DFT results

## BaMg₂As₂ [I4/mmm]
DFT-r2SCAN results
ΔEf: -1.12 eV atom⁻¹

## lithium niobite (LiNbO₂), (112̄0)-plane biaxial strain: +1.6%
PET-OMat-S (machine-learned potential) results
strain-induced change in total energy: 4.275 meV/atom
average in-plane stress (tensile positive): 4.285 GPa

## Ge5C3 [Cm], +1% biaxial strain in the (001) plane
DFT (LDA) results
computed Eg: 0.00 eV

## LuInOS [Cmme]
DFT-r2SCAN results
wavenumber of the lowest-lying optical phonon at the Brillouin zone centre (negative if imaginary): -122.9 cm⁻¹

## ZnZr₃ [P6₃/mmc]
DFT (LDA) results
computed Eg: 0.00 eV

## GaB₃As₃Sb [Cm]
DFT-r2SCAN results
wavenumber of the lowest-lying optical phonon at the Brillouin zone centre (negative if imaginary): 35.22 cm⁻¹

## Be3CdS2Se2 [R3m], on the lattice of Be3ZnS2Se2
DFT-r2SCAN results
mean nearest-neighbour distance: 2.141 Å
average distance from the Cd site to its 4 nearest neighbors: 2.511 Å

## Ta₂ZnAl [I4/mmm]
SOGGA results
ρ0 × λ (∥ c): 14.03 10⁻¹⁶ Ω m²

## MgMnPt₂ [Pmmm], under 3 GPa
rSCAN results
net spin moment: 0.00 μB per atom

## In₅AlP₆ [P3m1]
r2SCAN+rVV10 results
CBM effective mass: 0.11 m₀

## ZrN [P6₃/mmc]
DFT-PBEsol results
remark: without LO-TO splitting
maximum zone-center phonon frequency (no LO-TO splitting): 640 cm⁻¹

## Cu₂ZnSnS₂Te₂ [Fmm2]
MACE-MPA-0 (machine-learned potential) results
G_Hill: 17.93 GPa
Hill Young's modulus EH: 48.02 GPa
largest normal-mode wavenumber at the simulation cell's Brillouin-zone center: 271.2 cm⁻¹
isotropic Poisson ratio (VRH): 0.339
longitudinal wave velocity of the polycrystalline aggregate: 3.734 km s⁻¹
vt (polycrystal): 1.844 km s⁻¹

## TiGeSi [C2/c]
PET-OMat-S (machine-learned potential) results
ΔEf: -0.47 eV atom⁻¹

## ordered Cs₀.₅Rb₀.₅KAuSb [Pm], (001)-plane biaxial strain: -0.5%
DFT-r2SCAN results
a: 6.532 Å
b lattice parameter: 6.880 Å
c-axis length: 7.009 Å
crystal density: 5.198 g/cm^3
mean nearest-neighbour distance: 3.123 Å
minimum first-shell distance around Au: 2.658 Å

## InSb₃Se₂Te₄ [R3m]
mBEEF results
remark: doubtful: it includes the strain energy of another functional's geometry
ΔEf: -0.19 eV atom⁻¹

## Ag₂YInI₆ [R3]
DFT (LDA) results
volume per atom: 34.2 Å³/atom

## ordered Ta₀.₅Nb₀.₅PtZn₄ [C2/m]
DFT-PBEsol results
volume per atom: 14.5 Å³/atom

## SrNiGe₃ [I4mm]
DFT (LDA) results
ΔEf: -0.56 eV atom⁻¹

## Ti2GeAsTe2 [P-4m2]
DFT-r2SCAN results
computed Eg: 0.00 eV

## ramsdellite-type TiO₂, (100)-plane biaxial strain: -1.2%
DFT-PBEsol results
strain-induced change in total energy: 2.452 meV/atom
average in-plane stress (tensile positive): -2.889 GPa

## Ag2Au2Al [C2/m]
HISS results
density of states within about 0.4 eV of the Fermi energy: 0.207 states/eV per atom

## LiICl₂ [P6₃/mmc]
rMS-RPBEl results
ΔEf: -0.88 eV atom⁻¹

## NaAu₃TiS₄ [P4̄3m]
DFT-PBEsol results
remark: doubtful
ε(0): 10.3

## MnP-type PtSi, uniaxial strain ε = +2% along [001]
DFT (LDA) results
density of states within about 0.2 eV of the Fermi energy: 0.247 states/eV per atom
strain-induced change in total energy: 3.862 meV/atom
uniaxial stress (+ tensile, − compressive): 4.029 GPa

## Li₃VO₄ [C2/m], in the unit cell of Li₃TaO₄
WC results
computed direct band gap: 1.131 eV
measured: unstrained Li3VO4 (Pmn21): optical gap = 3.87 eV (single crystal, UV-visible transmission edge)

## ordered Mo₀.₃₇₅W₀.₆₂₅ [Pmm2]
PET-OMAD-S (machine-learned potential) results
remark: without LO-TO splitting
maximum zone-center phonon frequency (no LO-TO splitting): 266 cm⁻¹

## Ag2CdSnSTe3 [Cm], -3% uniaxial strain along [010]
GW (G0W0 from r2SCAN) results
computed Eg: 0.55 eV

## SrSe₂ [C2/c]
DFT-r2SCAN results
a: 9.640 Å
b lattice parameter: 4.757 Å
c-axis length: 8.845 Å
crystal density: 4.607 g/cm^3
mean nearest-neighbour distance: 2.664 Å
β angle of the conventional unit cell: 119.2 °

## RbKLi2Se2 [P4mm], +3% biaxial strain in the (110) plane, other dimensions held
DFT-r2SCAN results
remark: without LO-TO splitting
maximum zone-center phonon frequency (no LO-TO splitting): 351 cm⁻¹

## Ca3Mg3Ge2O2 [Fmm2]
MACE-MPA-0 (machine-learned potential) results
G_Hill: 32.07 GPa
Hill Young's modulus EH: 81.35 GPa
largest normal-mode wavenumber at the simulation cell's Brillouin-zone center: 347.5 cm⁻¹
isotropic Poisson ratio (VRH): 0.269
longitudinal wave velocity of the polycrystalline aggregate: 5.564 km s⁻¹
vt (polycrystal): 3.130 km s⁻¹

## Ga₇P₃As₄ [R3m]
DFT-PBEsol results
reciprocal of the direction-averaged inverse hole effective mass: 0.145 m₀
G_Hill: 47.13 GPa
Hill Young's modulus EH: 117.0 GPa
stiffness matrix element C11: 146.4 GPa
stiffness matrix element C12: 44.39 GPa

## WNi₃ [P6₃/mmc]
MS2 results
remark: doubtful: it includes the strain energy of another functional's geometry
ΔEf: 0.01 eV atom⁻¹